{"formula": "rhombohedral Ni-Cu-Al compound NiCuAl5", "sg": "R3m, #160", "xc": "PET-OMat-S (machine-learned potential)", "second-order elastic constant C44 [GPa]": 25.16, "Poisson's ratio from the Hill-averaged bulk and shear moduli": 0.367, "polycrystalline longitudinal sound velocity [km s⁻¹]": 5.708, "polycrystalline transverse sound velocity [km s⁻¹]": 2.618, "Debye temperature from elastic constants [K]": 360.5}
{"formula": "Al3InAs4", "sg": "P-43m", "xc": "GGA-PBE", "V/N [Å^3/atom]": 24.8}
{"formula": "hexagonal zirconium tin nitride (Zr3Sn3N8)", "sg": "P-6, #174", "xc": "GGA-PBE", "theoretical density [g/cm^3]": 5.059, "mean nearest-neighbour distance [Å]": 2.059, "cell parameter a [Å]": 8.963, "c lattice constant [Å]": 3.500, "⟨d⟩ from the Zr site to its 4 NNs [Å]": 2.068}
{"formula": "Li3SeS2", "sg": "P4/mmm", "xc": "DFT-LDA", "electronic density of states near the Fermi level (within about 0.2 eV) [states/eV per atom]": 0.314}
{"formula": "orthorhombic Nb-Co-Al compound NbCoAl", "sg": "Amm2, #38", "case": "-1% [010] uniaxial strain", "xc": "PET-OMat-S (machine-learned potential)", "V/N [Å^3/atom]": 14.1}
{"formula": "tetragonal niobium zirconium titanium oxide (Nb2ZrTiO8)", "sg": "P-42m, #111", "xc": "GGA-PBE", "V/N [Å^3/atom]": 10.8}
{"formula": "orthorhombic tungsten molybdenum oxide (WMoO6)", "sg": "Imma, #74", "case": "P = 4.5 GPa", "xc": "GGA-PBEsol", "V/N [Å^3/atom]": 13.6}
{"formula": "monoclinic hafnium titanium oxide (HfTi3O8)", "sg": "C2/m, #12", "case": "+1.5% [001] uniaxial strain", "xc": "GGA-PBE", "remark": "doubtful", "average electron effective mass [mₑ]": 0.97}
{"formula": "Mo2ReS3Se3", "case": "sheet, -0.75% biaxial strain in its plane", "xc": "r²SCAN", "energy difference ΔE with respect to the unstrained lattice [meV atom⁻¹]": 1.870, "mean in-plane stress (σxx + σyy)/2 (negative in compression) [N/m]": -1.077}
{"formula": "rhombohedral Na2BiSbO6", "sg": "R3, #146", "case": "(0001)-plane biaxial strain: +1%, cell clamped out of plane", "xc": "PBE0@PBE", "computed band-gap energy [eV]": 3.73}
{"formula": "monoclinic cobalt silver antimonide (CoAgSb4)", "sg": "P2_1/c, #14", "xc": "SevenNet-l3i5 (machine-learned potential)", "G_VRH [GPa]": 16.06, "Young's modulus E in the Hill approximation [GPa]": 44.81, "Poisson's ratio from the Hill-averaged bulk and shear moduli": 0.396, "polycrystalline longitudinal sound velocity [km s⁻¹]": 3.455, "polycrystalline transverse sound velocity [km s⁻¹]": 1.436, "Debye temperature from elastic constants [K]": 169.5}
{"formula": "rhombohedral Hf2Si3C3Sn2", "sg": "R3m, #160", "xc": "rev-vdW-DF2", "formation energy [eV/atom]": 0.38}
{"formula": "rutile SnO2", "sg": "P42/mnm", "case": "+1.5% uniaxial strain along [001]", "xc": "GGA-PBE", "remark": "without LO-TO splitting", "highest optical phonon frequency at Γ [1/cm]": 718, "measured": "unstrained SnO2 (rutile, P42/mnm): highest zone-centre phonon 779.2 cm⁻¹ (powder, Raman)"}
{"formula": "VW2NbS8", "sg": "P3m1", "xc": "GGA-PBE", "remark": "doubtful: the average over energy may be far from the value at the Fermi level itself, and can even change the other way", "electronic density of states near the Fermi level (within about 0.4 eV) [states/eV per atom]": 0.319, "spin polarization P close to the Fermi level [%]": -9.19}
{"formula": "CoPtPdNi", "sg": "Cmmm", "xc": "PET-OMat-S (machine-learned potential)", "formation energy [eV/atom]": 0.01}
{"formula": "rhenium telluride (ReTe2)", "case": "two-dimensional crystal", "xc": "MACE-MPA-0 (machine-learned potential)", "lowest Γ-point phonon frequency excluding acoustic modes (imaginary reported as negative) [1/cm]": 90.83}
{"formula": "2H-CaGe2", "case": "biaxial ε∥ = +2%, (0001) plane", "xc": "GGA-PBEsol", "strain perpendicular to the (0001) plane [%]": -1.426}
{"formula": "trigonal indium gallium phosphide (InGa2P3)", "sg": "P3m1, #156", "case": "biaxial ε∥ = +1.5%, (0001) plane", "xc": "GGA-PBEsol", "V/N [Å^3/atom]": 22.3}
{"formula": "RuCuAl12", "sg": "Amm2", "case": "at 5 GPa", "xc": "GGA-PBEsol", "electronic density of states near the Fermi level (within about 0.4 eV) [states/eV per atom]": 0.401}
{"formula": "orthorhombic RbOH", "sg": "Cmcm, #63", "case": "+3% shear, axes [010] and [001]", "xc": "GGA-PBE", "average electron effective mass [mₑ]": 0.48}
{"formula": "monoclinic indium aluminum nitride (InAlN2)", "sg": "Pm, #6", "xc": "GGA-PBE", "remark": "doubtful", "average electron effective mass [mₑ]": 0.23}
{"formula": "hcp Ni", "xc": "PET-OMat-S (machine-learned potential)", "remark": "without LO-TO splitting", "highest optical phonon frequency at Γ [1/cm]": 292}
{"formula": "orthorhombic Nb-Mo compound NbMo", "sg": "Cmmm, #65", "case": "biaxial ε∥ = +1.5%, (100) plane", "xc": "GGA-PBEsol", "cell parameter a [Å]": 3.160, "b-axis lattice constant [Å]": 4.615, "c lattice constant [Å]": 4.548, "theoretical density [g/cm^3]": 9.455, "mean nearest-neighbour distance [Å]": 2.769, "shortest bond length from Nb to its first coordination sphere [Å]": 2.769}
{"formula": "trigonal GeSe2", "sg": "P-3m1, #164", "xc": "r²SCAN+rVV10", "V/N [Å^3/atom]": 23.1}